{"compound": "Li5VF8", "space_group": "Cmmm", "method": "r2SCAN+U", "remark": "the magnetic order is undecided", "magnetization M [μB per atom]": 0.14}
{"compound": "NaGe2N3", "space_group": "No. 36", "method": "r2SCAN", "mass per unit volume [g/cm^3]": 4.77, "energy relative to competing phases [meV atom⁻¹]": 31, "cohesive energy [eV atom⁻¹]": 4.18}
{"compound": "BaRh3Pb2", "space_group": "No. 191", "method": "r2SCAN", "mass per unit volume [g/cm^3]": 10.48, "energy relative to competing phases [meV atom⁻¹]": 65, "cohesive energy [eV atom⁻¹]": 4.28, "N(E_F) [per eV per atom]": 0.49}
{"compound": "CsRbAu2Cl6", "space_group": "I-4m2", "method": "r2SCAN+rVV10", "E_form [eV atom⁻¹]": -1.29}
{"compound": "Ba2PbThO6", "space_group": "No. 225", "method": "r2SCAN", "computed electronic band gap [eV]": 3.06}
{"compound": "zinc-blende MnSe", "experiment": "volume 24.64 Å³/atom (diffraction)", "method": "r2SCAN+rVV10", "V/N [Å^3/atom]": 24.5}
{"compound": "Tl2SnTe5", "space_group": "No. 140", "method": "r2SCAN+rVV10", "V/N [Å^3/atom]": 33.4}
{"compound": "wurtzite MnO", "method": "r2SCAN+U", "maximum eigenvalue of the hole effective-mass tensor [m_e]": 20.63, "hole DOS mass [m_e]": 7.35, "energy separation between the highest and second-highest valence bands at the VBM k-point [eV]": 0.22, "minimum energy spacing between the highest and second-highest valence bands near the band edge [eV]": 0.00}
{"compound": "LiRuGe", "space_group": "Pnma", "method": "the RPA on formation and cohesion (on PBEsol's orbitals)", "RPA energy of formation ΔE_f [eV atom⁻¹]": -0.29, "E_coh (RPA) [eV atom⁻¹]": 4.16}
{"compound": "Li3EuSb2", "space_group": "No. 164", "method": "r2SCAN+rVV10", "V/N [Å^3/atom]": 22.4}
{"compound": "AgGaSi2P4", "space_group": "No. 6", "method": "HSEsol", "magnetization M [μB per atom]": 0.00}
{"compound": "NaCl", "experiment": "volume 21.99 Å³/atom (293 K, diffraction)", "method": "PBE", "V/N [Å^3/atom]": 23.1}